First-principles data

r2SCAN+rVV10 run on C24H18CuN2O8 in P-1 finished: number of 2p electrons per nitrogen atom in filled states = 3.4, band center ε_2p − E_VBM of occupied N states = -5.67 eV, number of 1s electrons per hydrogen atom in filled states = 0.6, band center ε_1s − E_VBM of occupied H states = -6.87 eV, number of 3d electrons per copper atom in filled states = 9.3, band center ε_3d − E_VBM of occupied Cu states = -2.67 eV
DFT-r2SCAN run on Sr3Sc4O9 in R3 finished: hydrostatic pressure coefficient of the energy gap = 22.9 meV/GPa, calculated derivative of the band gap with respect to ln V = -3.04 eV, calculated dE_g^dir/d ln V = -2.45 eV, bulk modulus of elasticity = 133 GPa
DFT-r2SCAN run on barium tetraphosphate (Ba₃P₄O₁₃) in No. 2 finished: ratio of bulk to shear moduli (K/G) = 2.08, speed of longitudinal sound waves = 4.57 km s⁻¹, shear wave velocity = 2.47 km s⁻¹, average elastic wave velocity vm = 2.76 km s⁻¹, Debye temperature = 332 K, minimum lattice thermal conductivity κ_min = 0.86 W/(m·K)
DFT-HSE06 run on FeZr3F15 in R-3c finished: calculated VBM–CBM gap = 5.51 eV
DFT-r2SCAN run on BaPt₂Sn₂ in No. 129 finished: L* (CIELAB colour) = 82, CIE 1976 a* coordinate = -1, b* coordinate in CIELAB colour space = 16, CIELAB chroma = 16
DFT-r2SCAN run on CuInGa₃ in No. 11 finished: heat of formation = 0.02 eV/atom
DFT-r2SCAN run on SrAg4Sb2 in R-3m finished: DOS at EF = 0.12 per eV per atom
r2SCAN+rVV10 run on CeAuSb₂ in No. 129 finished: largest magnetic moment from the spin density integrated over an atomic sphere = 0.93 μB [lab value: ordered moment 1.8 μB (single crystal, for Ce, 2 K, neutron diffraction)]
DFT-r2SCAN run on Cu₂MgSe₂ in No. 166 finished: ratio of bulk to shear moduli (K/G) = 2.42, speed of longitudinal sound waves = 4.53 km s⁻¹, shear wave velocity = 2.34 km s⁻¹, average elastic wave velocity vm = 2.62 km s⁻¹, Debye temperature = 298 K, minimum lattice thermal conductivity κ_min = 0.75 W/(m·K)
DFT-r2SCAN run on B-type lutetia finished: heat of formation = -3.82 eV/atom [lab value: Lu2O3 (Ia-3): formation enthalpy -1896 kJ/mol (298 K)]
DFT-r2SCAN run on Li₆CrH₈ in No. 225 finished: reflectance at 450 nm = 10 %, reflectance at 550 nm = 10 %, reflectance at 633 nm = 7 %, reflectance at 650 nm = 7 %
DFT-r2SCAN run on Ba₂CuIn₄Ga₃ in No. 115 finished: number of 5p electrons per indium atom in filled states = 2.3, In 5p-band center vs. EF (occupied states) = -2.90 eV, number of 4s electrons per gallium atom in filled states = 1.2, Ga 4s-band center vs. EF (occupied states) = -6.33 eV, number of 4p electrons per gallium atom in filled states = 2.4, Ga 4p-band center vs. EF (occupied states) = -2.80 eV